Compound; Symmetry; experiment; Theory; Remark; Result
monoclinic Al6P5As; C2; -; PBEsol; -; "mean electronic relative permittivity 8.502; long-wavelength refractive index (mean over directions) 2.916"
Ag2AlGaTe4; I-4; -; PBEsol; doubtful; "mean electronic relative permittivity 10.87; long-wavelength refractive index (mean over directions) 3.296"
monoclinic ordered CuAlSe0.5Te1.5; C2; -; GAM; doubtful; "mean electronic relative permittivity 8.827; long-wavelength refractive index (mean over directions) 2.971"
SrCaSe3S; Aem2; -; PBEsol; doubtful; "mean electronic relative permittivity 7.658; long-wavelength refractive index (mean over directions) 2.767"
SnPb2P2Se6; P3; -; PBEsol; doubtful; "mean electronic relative permittivity 14.22; long-wavelength refractive index (mean over directions) 3.771"
orthorhombic Mg2GaPN4; Pmn21; -; r2SCAN+D3(BJ)-ATM; -; "mean electronic relative permittivity 4.345; long-wavelength refractive index (mean over directions) 2.084"
monoclinic ordered Zn0.5Cd1.5TaN3; C2/m; -; PBEsol; -; "mean electronic relative permittivity 11.65; long-wavelength refractive index (mean over directions) 3.413"
Ba2Ag2Cu2Se3S; Cm; -; PBEsol; doubtful; "mean electronic relative permittivity 9.036; long-wavelength refractive index (mean over directions) 3.006"
orthorhombic Li3Sb; Immm; -; r2SCAN; doubtful; "mean electronic relative permittivity 8.691; long-wavelength refractive index (mean over directions) 2.948"
half-Heusler TiRhSb; -; -; LDA; -; "mean electronic relative permittivity 19.30; long-wavelength refractive index (mean over directions) 4.393; birefringence (extraordinary less ordinary index) 0.000"
orthorhombic Li3As; Immm; Li3As (P63/mmc): refractive index = 2.28 (at 589 nm, only one index listed); PBEsol; -; "mean electronic relative permittivity 8.566; long-wavelength refractive index (mean over directions) 2.927"
monoclinic RbTlIn2ICl3; Pm; -; PBEsol; -; "mean electronic relative permittivity 4.469; long-wavelength refractive index (mean over directions) 2.114"
cubic ordered Li2Te0.75S0.25; Pm-3m; -; PBEsol; -; "mean electronic relative permittivity 4.902; long-wavelength refractive index (mean over directions) 2.214; birefringence (extraordinary less ordinary index) 0.000"
rhombohedral LiGaO2; R3m; LiGaO2 (Pna21): electronic permittivity = 3.05 (along a), refractive index = 1.7399 (at 1064 nm, middle principal value); PBEsol; doubtful; "mean electronic relative permittivity 3.795; long-wavelength refractive index (mean over directions) 1.948"
Au3TaSe2S2; Cmm2; -; PBEsol; doubtful; "mean electronic relative permittivity 8.080; long-wavelength refractive index (mean over directions) 2.843"
cubic Fr2KAlCl6; Fm-3m; -; GAM; -; "mean electronic relative permittivity 2.711; long-wavelength refractive index (mean over directions) 1.647; birefringence (extraordinary less ordinary index) 0.000"
rhombohedral LaLuGa2O6; R32; -; PBEsol; -; "mean electronic relative permittivity 4.883; long-wavelength refractive index (mean over directions) 2.210; birefringence (extraordinary less ordinary index) -0.063"
triclinic Ge3PO4F3; P1; -; PBEsol; -; "mean electronic relative permittivity 3.082; long-wavelength refractive index (mean over directions) 1.756"
RbScHgF6; P312; -; SOGGA; -; "mean electronic relative permittivity 2.268; long-wavelength refractive index (mean over directions) 1.506"
Au3TaSe3S; R3m; -; PBEsol; doubtful; "mean electronic relative permittivity 8.408; long-wavelength refractive index (mean over directions) 2.900"
rhombohedral FrKCl2; R-3m; -; HLE16; -; "mean electronic relative permittivity 2.013; long-wavelength refractive index (mean over directions) 1.419; birefringence (extraordinary less ordinary index) 0.005"
cubic TaOsSb; F-43m; -; LDA; -; "mean electronic relative permittivity 19.81; long-wavelength refractive index (mean over directions) 4.450; birefringence (extraordinary less ordinary index) 0.000"
monoclinic Sr5N2S2; C2/m; -; PBEsol; doubtful; "mean electronic relative permittivity 5.996; long-wavelength refractive index (mean over directions) 2.449"
orthorhombic BaMg2S3; Immm; -; GAM; -; "mean electronic relative permittivity 4.588; long-wavelength refractive index (mean over directions) 2.142"
tetragonal K2PtBr4; P4/mmm; -; PBEsol; -; "mean electronic relative permittivity 3.148; long-wavelength refractive index (mean over directions) 1.774"
Sc4MgCdS8; F-43m; -; PBEsol; doubtful; "mean electronic relative permittivity 7.092; long-wavelength refractive index (mean over directions) 2.663"
zinc-blende AlP; -; electronic permittivity = 7.54, refractive index = 3 (zincblende, at 500 nm); PBEsol+D3(BJ); -; "mean electronic relative permittivity 8.276; long-wavelength refractive index (mean over directions) 2.877; birefringence (extraordinary less ordinary index) 0.000"
tetragonal ordered Cd0.4Zn0.6S0.8Se0.2; I-4m2; -; PBEsol; doubtful; "mean electronic relative permittivity 6.512; long-wavelength refractive index (mean over directions) 2.552"
trigonal Sc2In3AlN6; P31m; -; PBEsol; -; "mean electronic relative permittivity 6.663; onset of strong absorption (10 per μm) 3.083 eV; reflectance at 589 nm 22.65 %; refractive index at 589 nm 2.797; refractive index at 193 nm 1.919; extinction coefficient at 193 nm 1.854"
monoclinic Rb2Li2PbO4; C2/m; -; EV93; -; "mean electronic relative permittivity 3.776; long-wavelength refractive index (mean over directions) 1.943"
orthorhombic BaPbZr2O6; Imm2; -; PBEsol; -; "mean electronic relative permittivity 5.524; long-wavelength refractive index (mean over directions) 2.350"
Al4Si2SeS; I-4; -; PBEsol; -; "mean electronic relative permittivity 10.46; long-wavelength refractive index (mean over directions) 3.234"